{"formula": "SrNiO₂", "sg": "Cmcm", "case": "(001)-oriented surface, 7.4 Å film", "xc": "r²SCAN+rVV10", "largest spin moment on one atom [μB]": 1.452}
{"formula": "CrSnO₄", "sg": "Cmmm", "case": "(100)-oriented surface, 9.8 Å film", "xc": "GGA-PBEsol", "largest spin moment on one atom [μB]": 2.233}
{"formula": "CrSBr", "sg": "Pmmn", "xc": "r²SCAN+rVV10", "largest spin moment on one atom [μB]": 2.778, "experimental value": "ordered moment 3.09 μB (orthorhombic FeOCl-type, for Cr, 1.8 K, neutron powder diffraction)"}
{"formula": "NaCrSe₂", "sg": "R3̄m", "xc": "LDA", "largest spin moment on one atom [μB]": 3.371, "experimental value": "ordered moment 2.36 μB (for Cr, powder neutron diffraction)"}
{"formula": "Li2CuW2O8", "sg": "P-1", "xc": "LDA+U", "largest spin moment on one atom [μB]": 0.703, "experimental value": "ordered moment 0.65 μB (for Cu, at 1.5 K, by neutron diffraction, on a polycrystal)"}
{"formula": "GeCrTe₃", "case": "2D sheet", "xc": "GGA-PBEsol", "largest spin moment on one atom [μB]": 2.799}
{"formula": "Na17CdSb6", "sg": "P-62m", "xc": "GGA-PBEsol", "remark": "doubtful", "largest spin moment on one atom [μB]": 0.007}
{"formula": "VNbN2", "sg": "P-6m2", "case": "(11-20) surface, 8.5 Å film", "xc": "GGA-PBEsol", "remark": "doubtful", "largest spin moment on one atom [μB]": 0.646}
{"formula": "α-VSO₅", "case": "neutral vacant oxygen site (1-fold site), 28-atom cell", "xc": "r²SCAN", "remark": "doubtful: two programs disagree under PBEsol", "largest spin moment on one atom [μB]": 2.032}
{"formula": "SrPbTi₂O₆", "sg": "Pmm2", "case": "nitrogen dopant on an oxygen site (site 2 of 4), 8.33% N", "xc": "r²SCAN", "remark": "doubtful", "largest spin moment on one atom [μB]": 0.492}
{"formula": "Mg₄GeSiO₈", "sg": "Ima2", "case": "copper dopant on a magnesium site (site 1 of 4), 1 in 8", "xc": "GGA-PBE", "largest spin moment on one atom [μB]": 0.606}
{"formula": "MgNi₂O₃", "sg": "P3̄m1", "case": "(101̄0)-oriented surface, 10.3 Å film", "xc": "GGA-PBEsol", "remark": "doubtful", "largest spin moment on one atom [μB]": 1.434}
{"formula": "CrFeO₃", "sg": "R3̄", "xc": "r²SCAN", "largest spin moment on one atom [μB]": 3.767}
{"formula": "CsNiCl₃", "sg": "P6₃/mmc", "xc": "GGA-PBE", "largest spin moment on one atom [μB]": 1.457, "experimental value": "ordered moment 1 μB (hexagonal, for Ni, 1.6 K)"}
{"formula": "PVO4", "sg": "I-4", "case": "(100) surface, 10.5 Å film", "xc": "GGA-PBE", "largest spin moment on one atom [μB]": 1.399}
{"formula": "brucite-type H₂NiO₂", "xc": "rev-vdW-DF2", "largest spin moment on one atom [μB]": 1.587, "experimental value": "ordered moment 2 μB (beta, brucite type, powder, for Ni, neutron diffraction)"}
{"formula": "Ba₂HfZrO₆", "sg": "P4/mmm", "case": "potassium dopant on a barium site, 25% K", "xc": "TPSS", "largest spin moment on one atom [μB]": 0.077}
{"formula": "Fe₃GaO₆", "sg": "R3", "xc": "LDA", "largest spin moment on one atom [μB]": 3.929}
{"formula": "HfTiZr₂O₈", "sg": "Fmm2", "case": "niobium dopant on a zirconium site, 1 in 4", "xc": "GGA-PBE", "remark": "doubtful", "largest spin moment on one atom [μB]": 0.559}
{"formula": "Ni₂Cu₃", "sg": "R3̄m", "xc": "GGA-PBEsol", "remark": "doubtful", "largest spin moment on one atom [μB]": 0.174}
{"formula": "Rb₃Cr₂Cl₉", "sg": "P6₃/mmc", "xc": "GGA-PBEsol", "largest spin moment on one atom [μB]": 2.547}
{"formula": "LiNbO3-type TiFeO₃", "xc": "GGA-PBE", "largest spin moment on one atom [μB]": 3.429, "experimental value": "TiFeO3 (ilmenite, R-3): ordered moment 4 μB (for Fe)"}
{"formula": "MoSSe", "case": "chlorine dopant on a selenium site in a sheet, 25% Cl", "xc": "r²SCAN", "largest spin moment on one atom [μB]": 0.383}
{"formula": "MnBi2Te4", "sg": "R-3m", "case": "sheet, 2 layers", "xc": "vdW-DF-C09", "largest spin moment on one atom [μB]": 4.434}